DFT results

Formula  Symmetry  Theory  Energy of formation [eV per atom]  experimental value
EuB6  Pm-3m, no. 221  vdW-DF2  -0.51  -
wurtzite ZnO  P63mc  optB88-vdW  -1.63  formation enthalpy -348 kJ/mol (298 K)
olivine FeLiPO4  -  r²SCAN+D4  -2.26  formation enthalpy -1616 kJ/mol (triphylite, 298 K)
spinel Co2ZnO4  -  vdW-DF-cx  -1.33  -
B2 ZrCo  Pm-3m  r²SCAN0  -0.52  formation enthalpy -71.6 kJ/mol, or -0.371 eV/atom (298 K, direct synthesis calorimetry)
Ga5Ba4LiSe12  P-421c, no. 114  r2SCAN meta-GGA  -1.44  -
TlAgSe2  P-31m  vdW-DF2  0.03  -
full-Heusler TiCo2Si  -  PBE0  -0.72  formation enthalpy -245.6 kJ/mol (powder, 298 K, high-temperature direct synthesis calorimetry)
Sn3NaK3Se8  P4/nbm, no. 125  r²SCAN+D3  -0.94  -
B20 FeGe  P213, no. 198  BLYP  0.14  -
Al2Fe3Si3O12 garnet  -  MS2  -2.37  formation enthalpy -5265.5 kJ/mol, or -2.7287 eV/atom (almandine, 298 K, assessed for consistency with phase equilibria)
Au2Lu  I4/mmm, no. 139  RPBE  -0.84  -